DFT results

Task: estimate the optB88-vdW result for zircon-type ErVO4.
Answer: elastic stiffness constant C33 314 GPa, elastic stiffness constant C44 47.5 GPa and elastic stiffness constant C66 19.6 GPa
As measured, it has a C33 of 313 GPa (Brillouin scattering), a C44 of 50.1 GPa (Brillouin scattering) and a C66 of 17.7 GPa (Brillouin scattering).

Task: estimate the r2SCAN+rVV10 result for fangite (Tl3AsS4).
Answer: enthalpy of formation -0.38 eV/atom

Task: estimate the LC-ωPBE result for FeOCl in Pmmn (at the r2SCAN+U+rVV10 geometry).
Answer: calculated smallest direct band-gap energy Eg,dir 8.13 eV

Q: What does LC-ωPBE give for Ba3Sr2Ti5O15 in C2/m (on the r2SCAN structure)?
A: The calculated smallest direct band-gap energy Eg,dir is 8.53 eV.
When Ba0.6Sr0.4TiO3 (alloy, Pm-3m) is measured, the smallest direct gap is 3.55 eV (film, optical transmission).

Task: estimate the r2SCAN result for Rh in Fm-3m.
Answer: cohesive energy per atom 5.44 eV/atom
When it is measured, the cohesive energy is 554 kJ/mol (0 K).

Q: What does LAK give for delafossite CuGaO2?
A: The unit-cell parameter a is 3.014 Å and the unit-cell edge length c is 17.341 Å.
In the lab, CuGaO2 (R-3m) shows a = 2.98 Å (delafossite).

Q: What does PBE give for rhombohedral perovskite PrAlO3?
A: The mean atomic volume is 11.0 Å3/atom.
Measurements on it find a volume of 10.78 Å³/atom (diffraction).

Q: What does AM05 give for skutterudite CoSb3?
A: The G (polycrystalline average) is 63.6 GPa, the isotropic modulus of elasticity E is 156 GPa, the polycrystalline Poisson's ratio ν is 0.230, the elastic stiffness constant C11 is 205 GPa, the elastic stiffness constant C12 is 42.3 GPa and the elastic stiffness constant C13 is 42.3 GPa.
Measurements on it find a shear modulus of 60 GPa (skutterudite, 298 K, 99% dense), a Young's modulus of 148 GPa (skutterudite, 298 K, 99% dense) and a Poisson's ratio of 0.23 (skutterudite, 298 K, 99% dense).

Task: estimate the MS2 result for γ′-Ni3Al.
Answer: Ni spin moment 0.41 Bohr magnetons
As measured, it has an ordered moment of 0.075 μB (cubic Cu3Au type (L1_2), for Ni, magnetisation).

Task: estimate the vdW-DF-cx result for cubic VN.
Answer: compression modulus 340 GPa
In the lab, VN (Fm-3m) shows a bulk modulus of 267.7 GPa (film, from elastic constants measured by line-focus acoustic microscopy).

Task: estimate the LAK result for Ca4LaO(BO3)3 in Cm.
Answer: mean atomic volume 13.1 Å3/atom
Experiment gives it a volume of 13.01 Å³/atom (diffraction).

Q: What does BLYP give for BN in F-43m?
A: The long-wavelength transverse optical (TO) phonon frequency is 1000 cm-1.
When it is measured, the zone-centre TO phonon is 1065 cm⁻¹ (zincblende, 298 K, Raman microprobe).

Q: What does BLYP give for Ho-211 (BaHo2CuO5)?
A: The static dielectric constant ε0 is 24.1.
When it is measured, the static permittivity is 15.3 (at 10.48 GHz).

Task: estimate the HSE06+D3 result for CuHg(SeO3)2 in P21/c.
Answer: unit-cell parameter a 7.534 Å, unit-cell parameter b 10.302 Å, unit-cell edge length c 7.408 Å and angle between the a and c axes 94.95 degrees

Q: What does PBE+D3 give for Lu5Ge3 in P63/mcm?
A: The enthalpy of formation is -0.83 eV/atom.
As measured, Lu5Ge3 (P63/mcm) has a formation enthalpy of -745 kJ/mol, or -0.965 eV per atom (give or take 0.023, at 298 K).

Task: estimate the r2SCAN+D3 result for CuNb3O8 in P2_1/c.
Answer: unit-cell parameter a 7.488 Å, unit-cell parameter b 5.036 Å, unit-cell edge length c 15.252 Å and angle between the a and c axes 107.43 degrees
In the lab, it shows a = 7.536 Å (powder X-ray diffraction, on the paper's own axes).